{"formula": "CdSrCs2Cl6", "sg": "Fm-3m", "xc": "LDA", "volume [Å³/atom]": 30}
{"formula": "Sn2PtSe6", "sg": "R-3", "xc": "HSE06+D3(BJ)", "formation energy [eV/atom]": -0.5}
{"formula": "SrCaTi2SnO8", "sg": "Cm", "xc": "rigid-ion Morse (force field)", "highest zone-centre vibration of the computed cell [cm⁻¹]": 790.6}
{"formula": "In5Ga2Sb3As4", "sg": "R3m", "case": "-3.6% uniaxial strain along [0001]", "xc": "BEEF-vdW", "remark": "without LO-TO splitting", "highest zone-center phonon [cm-1]": 233}
{"formula": "LaH2I", "sg": "P-3m1", "case": "+3.6% [11-20]/[0001] shear strain", "xc": "HSE06+D3", "calculated smallest direct gap [eV]": 3.501, "energy relative to the unstrained cell [meV/atom]": 0.342, "shear stress [GPa]": 0.154}
{"formula": "Co2ZrAs2", "sg": "I4/mmm", "xc": "MACE-MPA-0 (machine-learned potential)", "volume [Å³/atom]": 15}
{"formula": "V2RuNiSn2", "sg": "I-42d", "case": "on the lattice of Ta2RuNiSn2", "xc": "r2SCAN", "lowest optical phonon at the zone centre (negative if imaginary) [cm⁻¹]": 71.94}
{"formula": "PdNbGe", "sg": "P63/mmc", "xc": "SevenNet-0 (machine-learned potential)", "lowest optical phonon at the zone centre (negative if imaginary) [cm⁻¹]": 89.62}
{"formula": "Sc2Sr3O5S", "sg": "P4/mmm", "xc": "r²SCAN+D3(BJ)-ATM", "formation energy [eV/atom]": -3.3}
{"formula": "Zr3TiCo4Si4", "sg": "I4mm", "xc": "SevenNet-0 (machine-learned potential)", "volume [Å³/atom]": 15}
{"formula": "Cs2SeI4", "sg": "I4/mmm", "case": "(001) biaxial strain, ε = -1.5%", "xc": "r²SCAN+D4", "calculated smallest direct gap [eV]": 1.792}
{"formula": "InAg6", "sg": "C2/m", "case": "using the Ag6Al cell parameters", "xc": "MACE-MPA-0 (machine-learned potential)", "remark": "without LO-TO splitting", "highest zone-center phonon [cm-1]": 152}
{"formula": "AlW2", "sg": "I4/mmm", "xc": "PBEsol", "elastic Debye temperature [K]": 361.5}
{"formula": "TaScMg", "sg": "P3m1", "xc": "revTPSS", "calculated band gap [eV]": 0.0}
{"formula": "Hf2GeN", "sg": "P63/mmc", "case": "(0001) biaxial strain, ε = -1.2%", "xc": "r²SCAN-L", "density of states within about 0.2 eV of the Fermi level [states/eV per atom]": 0.345, "energy relative to the unstrained cell [meV/atom]": 2.926, "mean in-plane stress, positive in tension [GPa]": -2.359}
{"formula": "Ta3Sn", "sg": "Pm-3n", "case": "-1.5% uniaxial strain along [111]", "xc": "r²SCAN-L", "volume [Å³/atom]": 19, "experiment": "unstrained Ta3Sn (Pm-3n): volume 18.36 Å³/atom (diffraction)"}
{"formula": "CdAgRbTe2", "sg": "I-4m2", "xc": "PBEsol", "hole mass (harmonic mean over directions) [m_e]": 1.011, "shear modulus (Hill average) [GPa]": 8.14, "Young's modulus (Hill average) [GPa]": 21.94, "elastic constant C11 [GPa]": 54.63, "elastic constant C12 [GPa]": 8.72}
{"formula": "ZrHf2SiO8", "sg": "I-42m", "case": "using the Hf2ZrGeO8 cell parameters", "xc": "HSE06", "mean distance to the nearest neighbour [Å]": 1.891, "mean distance from the Si site to its 4 nearest neighbours [Å]": 1.667}
{"formula": "CeRbS2", "sg": "R-3m", "case": "under uniaxial strain of -1.2% in the [1-100] direction", "xc": "r2SCAN", "volume [Å³/atom]": 30, "experiment": "unstrained CeRbS2 (R-3m): volume 29.77 Å³/atom (293 K, diffraction)"}
{"formula": "Ba2Y2O5", "sg": "Ima2", "xc": "SCAN+rVV10", "remark": "doubtful: it includes the strain energy of another functional's geometry", "formation energy [eV/atom]": -3.5}
{"formula": "Ga7P4Sb3", "sg": "R3m", "xc": "PET-OMAD-S (machine-learned potential)", "shear modulus (Hill average) [GPa]": 33.57, "Young's modulus (Hill average) [GPa]": 85.62, "elastic constant C11 [GPa]": 111.2, "elastic constant C12 [GPa]": 40.00, "elastic constant C13 [GPa]": 35.07, "elastic constant C33 [GPa]": 129.3}
{"formula": "Al2Mg2Se5", "sg": "P-3m1", "xc": "LDA", "calculated smallest direct gap [eV]": 1.102}
{"formula": "AuPtLaAl", "sg": "R3m", "xc": "vdW-DF-C09", "calculated band gap [eV]": 0.0}
{"formula": "Ag3Ge", "sg": "Pm-3m", "xc": "vdW-DF3-opt2", "volume [Å³/atom]": 17}
{"formula": "InAuAgY3", "sg": "I4/mmm", "xc": "SOGGA", "volume [Å³/atom]": 23}
{"formula": "B2S2O9", "sg": "C2", "xc": "HSE06+D3(BJ)", "lowest optical phonon at the zone centre (negative if imaginary) [cm⁻¹]": 97.32}
{"formula": "Sc2AsSe", "sg": "P4/mmm", "xc": "HSE06", "density of states within about 0.2 eV of the Fermi level [states/eV per atom]": 0.271, "mean Fermi velocity [10⁵ m/s]": 8.596}
{"formula": "Sb2SiO5", "sg": "Cmc21", "xc": "MACE-MPA-0 (machine-learned potential)", "remark": "without LO-TO splitting", "highest zone-center phonon [cm-1]": 998}
{"formula": "Sb2O3", "sg": "P21/c", "xc": "r²SCAN-L", "calculated band gap [eV]": 2.5, "experiment": "Sb2O3 (phase not stated): band gap 4.2 eV"}
{"formula": "PbMn4Nb", "sg": "F-43m", "xc": "PBEsol+DMFT", "largest lasting moment of a d shell in the paramagnet [μB]": 3.094, "largest instantaneous moment of a d shell [μB]": 3.400}
{"formula": "SnSeTe", "sg": "C2/m", "case": "on the lattice of PtSeTe", "xc": "PBEsol", "density of states within about 0.2 eV of the Fermi level [states/eV per atom]": 0.326}
{"formula": "NaGeO6I", "sg": "P312", "case": "(0001) biaxial strain, ε_∥ = -3%, ε_⊥ = 0", "xc": "r2SCAN", "remark": "without LO-TO splitting", "highest zone-center phonon [cm-1]": 750}